First-principles data

KNaMgF4 [I4mm] (-3.6% biaxial strain in the (001) plane, other dimensions held) was studied in PBEsol, where its average nearest-neighbor distance equals 2.066 angstrom, its distance from potassium to the closest atom in its first coordination shell equals 2.405 angstrom and its longest K bond length in the first coordination shell equals 2.702 angstrom.

Cs2AgInCl6 double perovskite [Fm-3m] was studied in HSE06@PBE, where its computed E_gap equals 2.3 eV.

ScInGa₂O₆ [P3̄m1] was studied in r2SCAN, where its lattice parameter along the a axis equals 3.305 angstrom, its lattice constant c equals 11.89 angstrom, its theoretical density equals 5.835 g cm⁻³ and its average nearest-neighbor distance equals 1.977 angstrom.

PdPt₃GeSi₃ [Pm] was studied in rev-vdW-DF2 (remark: doubtful: it includes the strain energy of another functional's geometry), where its formation energy equals -0.6 eV per atom.

CaF2-type cobalt disilicide ((001)-plane biaxial strain: -4.5%) was studied in AM05, where its near-Fermi-level density of states (DOS, window half-width ≈ 0.2 eV) equals 0.346 states/eV per atom, its Fermi-surface average of vF equals 6.997 10⁵ m/s, its E_strain equals 39.91 meV per atom and its average of the two in-plane principal stresses (tension taken as positive) equals -11.18 GPa.

Within PBEsol, FeB-type hafnium monosilicide ((100)-plane biaxial strain: +2.4%) is found to have a volume of 17 Å³ per atom. Experiment gives unstrained HfSi (Pnma) a volume of 16.97 Å³/atom (diffraction).

TaPtGe [P4/nmm] (at a pressure of 2 GPa) was studied in r2SCAN, where its lattice parameter along the a axis equals 3.900 angstrom, its lattice constant c equals 6.633 angstrom, its theoretical density equals 14.77 g cm⁻³, its average nearest-neighbor distance equals 2.604 angstrom, its distance from tantalum to the closest atom in its first coordination shell equals 2.758 angstrom and its longest Ta bond length in the first coordination shell equals 2.869 angstrom.

An ultrathin sheet of SrBiS₂F was studied in WC, where its computed lowest direct band-gap energy E_dir equals 0.785 eV.

Within r2SCAN, ordered W₀.₅Mo₁.₅N [C2/m] ((010)-plane biaxial strain: +2%) is found to have a near-Fermi-level density of states (DOS, window half-width ≈ 0.4 eV) of 0.552 states/eV per atom, an E_strain of 15.79 meV per atom and an average of the two in-plane principal stresses (tension taken as positive) of 10.33 GPa.

ordered Ta₀.₂Nb₀.₈N [Cm] was studied in rSCAN, where its computed E_gap equals 0.0 eV.

BiSbSe₂Te [R3m] was studied in SevenNet-l3i5+D3(BJ) (machine-learned potential), where its formation energy equals -0.3 eV per atom.

Within MACE-MPA-0+D3(BJ) (machine-learned potential), ordered InSe₀.₆₂₅S₀.₃₇₅ [P3m1] is found to have an arithmetic mean of the Voigt and Reuss shear moduli of 15.50 GPa, an isotropic Young's modulus in the Voigt–Reuss–Hill (VRH) scheme of 39.24 GPa, an elastic constant C11 of 70.48 GPa, an elastic constant C12 of 27.04 GPa, an elastic constant C13 of 8.88 GPa and an elastic constant C33 of 38.40 GPa.

Within r2SCAN, omega-phase niobium metal is found to have a near-Fermi-level density of states (DOS, window half-width ≈ 0.2 eV) of 0.881 states/eV per atom and a Fermi-surface average of vF of 4.996 10⁵ m/s.

An ultrathin sheet of boron arsenide was studied in PET-OMAD-S+D3(BJ) (machine-learned potential), where its softest optical mode frequency at q = 0 (negative if unstable) equals 212.8 cm⁻¹.

BaHg₂SnO₅ [P3m1] (at the lattice parameters of PbHg₂SnO₅) was studied in revPBE+D3(BJ), where its near-Fermi-level density of states (DOS, window half-width ≈ 0.2 eV) equals 0.404 states/eV per atom.

Rb₂AgMnF₆ [Fm3̄m] was studied in vdW-DF-cx, where its near-Fermi-level density of states (DOS, window half-width ≈ 0.2 eV) equals 0.219 states/eV per atom, its spin polarization near the Fermi level equals 100 % and its highest spin moment of any atom equals 3.663 Bohr magnetons.

rhombohedral Sb [R-3m] was studied in PBEsol, where its m.p. equals 754.2 K. In experiments on it, the melting point is 630 °C, or 903 K (rounded to nearest 10 C).

ordered In₀.₅Ga₀.₅N [P4̄m2] was studied in PBEsol, where its bulk modulus equals 158 GPa.

PdFe [R3̄m] was studied in EAM (force field), where its softest optical mode frequency at q = 0 (negative if unstable) equals 106.4 cm⁻¹.

ordered CaTe₀.₇₅Se₀.₂₅ [Pm3̄m] was studied in PBEsol, where its total (electronic + ionic) dielectric constant equals 15.

Within revPBE+D3(BJ), K₅NaSe₃ [P6̄2m] is found to have a formation energy of -1.0 eV per atom.

Within PBEsol, MgZnTe2 [P-4m2] is found to have a computed E_gap of 1.5 eV.

ordered Sn₀.₂₅Ge₀.₂₅Si₀.₅O₂ [C2] (uniaxial strain ∥ [100]: -0.8%) was studied in r2SCAN, where its electron effective mass m* equals 0.59 m_0.

ordered Cs₀.₅Rb₀.₅SnCl₃ [P4/mmm] was studied in PBE (remark: doubtful: it includes the strain energy of another functional's geometry), where its formation energy equals -1.5 eV per atom.